First-principles data

DFT (PBEsol) run on TaNbN2 (C2/m), at 1.5 GPa finished: density of states within about 0.2 eV of the Fermi level = 0.322 states/eV per atom
DFT (PBE) run on Ge2SiN4 (Pm), uniaxial strain ε = +2% along [010] finished: computed band gap = 2.99 eV
PBEsol+D3 run on Zn2SeTe (P3m1) finished: mean electron mass = 0.10 electron masses
DFT (PBEsol) run on Al4AsSb3 (I-42m), -1.2% biaxial strain parallel to (001) (remark: doubtful) finished: static permittivity = 12.9
PET-OMat-S (machine-learned potential) run on PdCo2Ni (P21/m) finished: lowest optical phonon at the zone centre (negative if imaginary) = 98.47 cm⁻¹
DFT (PBE) run on InGaY2N4 (I-4m2), keeping the Y2ScInN4 lattice finished: mean electron mass = 0.15 electron masses
DFT (PBE) run on VTi3O8 (P-4m2), at a pressure of 2.5 GPa finished: change in volume = -1.442 %
HSE06@PBE run on W4SSe7 (P3m1) finished: computed band gap = 1.15 eV
r2SCAN meta-GGA run on MoV2O8, nanosheet, uniaxially strained by +0.5% along a shortest lattice vector finished: computed band gap = 1.56 eV
PET-OMat-S+D3(BJ) (machine-learned potential) run on AgLiSe (P21), under biaxial strain of +1.5% in the (001) plane, other dimensions fixed (remark: doubtful) finished: energy relative to the unstrained cell = 3.033 meV/atom, mean in-plane stress, positive in tension = 1.704 GPa
DFT-LDA run on SnHfI8 (P2) finished: lowest optical phonon at the zone centre (negative if imaginary) = 23.93 cm⁻¹
r2SCAN meta-GGA run on Sn5Li13 (P-3m1), at a pressure of 9 GPa finished: volume = 14.8 Å³ per atom [observed: Sn5Li13 (P-3m1) at ambient pressure: volume 18.20 Å³/atom (diffraction)]